Computed values

Crystal & Space group & System & Theory & Computed bandgap [eV] & experimental value \\
\hline
HfPdSi & Pnma, No. 62 & - & HSEsol & 0.0 & - \\
alpha-platinum(IV) oxide & P-3m1, No. 164 & - & HSE06@PBE & 2.8 & PtO2 (P-3m1): band gap 1.3 eV (film, optical) \\
Co2NiSi6 & P-3m1, No. 164 & - & PBE & 0.0 & - \\
HfZr2TiO8 & P-1, No. 2 & - & PBE0 & 4.9 & - \\
CNH6F & R3m & sheet, 2 layers & LDA & 3.0 & - \\
Al3PAs2(11-20) slab & P3m1, No. 156 & 8.0-Å-thick slab & HSE06 & 1.9 & - \\
AlN (aluminium nitride) & - & (10-10) facet, 8.1-Å-thick slab & HSE06@PBE & 3.8 & bulk AlN (wurtzite, P63mc): band gap 6.2 eV (298 K) \\
ordered Mg0.5Zn0.5O(11-20) slab & R3m, No. 160 & 6.5-Å-thick slab & HSE06@PBE & 3.7 & Mg0.5Zn0.5O (alloy): band gap 4.5 eV (film, metastable solid solution) \\